DFT-LDA predicts that the (10-10) facet of Al<sub>3</sub>NiSc<sub>3</sub>Si<sub>2</sub> (P-62m) (17.0 Å slab) (remark: doubtful: it includes the strain energy of another functional's geometry) has a specific surface energy of 1.6 J/m².

AM05 predicts that the (10-10) facet of PTe<sub>2</sub>Y<sub>3</sub> (P-3m1) (14.3 Å slab) has a DOS near E<sub>F</sub> (about ±0.2 eV) of 0.543 states/eV per atom.

PET-MAD-S 1.6 (machine-learned potential) predicts that O<sub>3</sub>SrTi (Amm2) has an atomic volume of 12 Å³ per atom. In experiments on O3SrTi (Pm-3m), the volume is 11.91 Å³/atom (diffraction).

HISS+SOC predicts that the (0 0 1) facet of BiGaO<sub>3</sub> (P2<sub>1</sub>/c) (3.8 Å slab) has a theoretical band gap of 5.0 eV.

HSE predicts that a neutral In-site vacancy (site 2 of 2) in Al<sub>2</sub>As<sub>5</sub>BIn<sub>2</sub> (R3m) (40 atoms/cell) has a theoretical HOMO-LUMO energy gap ΔE<sub>HL</sub> of 0.000 eV.

HISS predicts that the (1 1 0) facet of Al<sub>4</sub>V<sub>5</sub> (I4/mmm) (6.1 Å slab) (remark: doubtful: it includes the strain energy of another functional's geometry) has a specific surface energy of 2.0 J/m².

r²SCAN predicts that the (0 1 0) facet of double perovskite Ca<sub>2</sub>FeO<sub>6</sub>Os (5.5 Å slab) (remark: doubtful: the run may have ended in a false, metastable or unconverged electronic or spin state) has an E<sub>vac</sub> − E<sub>CBM</sub> of 4.3 eV.

HSE gives Pt substituting for Cu in YbPdCu4 (F-43m) (1 in 16) a DOS near E<sub>F</sub> (about ±0.4 eV) of 0.287 states/eV per atom.

r²SCAN predicts that Fe-site Sn in Ba<sub>2</sub>FeO<sub>6</sub>Ta (Fm-3m) (substitution level 1/4) (remark: not the ground state) has an a-axis lattice constant of 8.157 Å, an average distance from the dopant site to its 6 nearest neighbors of 2.062 Å and a relative change in mean atomic volume of 1.516 %.

HSE gives a neutral Hf-site vacancy (site 1 of 2) in Hf<sub>3</sub>N<sub>7</sub>Zr<sub>4</sub> (C2/m) (supercell size: 42 atoms, reference: pure elements) (remark: doubtful: it includes the strain energy of another functional's geometry) a ΔE<sub>f</sub> of 2.2 eV.

HSE predicts that NiPt<sub>2</sub>Si<sub>3</sub>Ti<sub>3</sub> (Imm2) has a theoretical minimum direct energy gap of 1.347 eV and a m<sub>h</sub>* (harmonic average over directions) of 0.981 m_e.

GGA-PBEsol gives the (0 1 0) facet of BFe<sub>3</sub> (Pnma) (16.3 Å slab) a total magnetic moment per atom of 1.4 μ_B/atom.

MACE-MPA-0 (machine-learned potential) predicts that IrNi<sub>16</sub>RhTa<sub>4</sub> (P-1) has a K<sub>0</sub> of 219 GPa.

GGA-PBEsol predicts that Ti-site Sc in Cu<sub>4</sub>PtTi (F-43m) (substitution level 1/4) has a ΔE<sub>sub</sub> of -0.7 eV.

r²SCAN predicts that a neutral P-site vacancy (site 1 of 2) in Al<sub>5</sub>AsP<sub>2</sub>Sb<sub>2</sub> (Cm) (30 atoms/cell) has a theoretical HOMO-LUMO energy gap ΔE<sub>HL</sub> of 0.000 eV.

optB88-vdW gives a neutral Se-site vacancy (site 1 of 4) in HfPt<sub>2</sub>Se<sub>8</sub>Sn (C2/m) (24 atoms/cell) a DOS near E<sub>F</sub> (about ±0.4 eV) of 0.332 states/eV per atom.